Within r2SCAN+U+rVV10, the (011) surface of MnSb2F12 (space group P-1) (ending in F over F and F) is found to have a surface energy of 0.3 J/m².

Within r2SCAN meta-GGA, a (010)-oriented surface of HfSnO₄ (space group Cmmm) (top layer O, then HfSnO₂, from the bulk band edges) is found to have an electron affinity of 5.3 eV.

Within r2SCAN meta-GGA, BaIr₂P₂ (space group I4/mmm) is found to have a volume of 20 Å³ per atom. Measurements on BaIr2P2 (I4/mmm) find a volume of 19.58 Å³/atom (diffraction).

Within r2SCAN+rVV10, ZrNI (space group R-3m) is found to have an energy above hull of 13 meV/atom, a cohesive energy of 5.73 eV/atom, a density of 6.10 g/cm³ and a formation energy with spin-orbit coupling of -1.645 eV/atom. Measurements on ZrNI (FeOCl type, Pmmn) find a density of 5.31 g/cm³ (X-ray density, X-ray powder diffraction).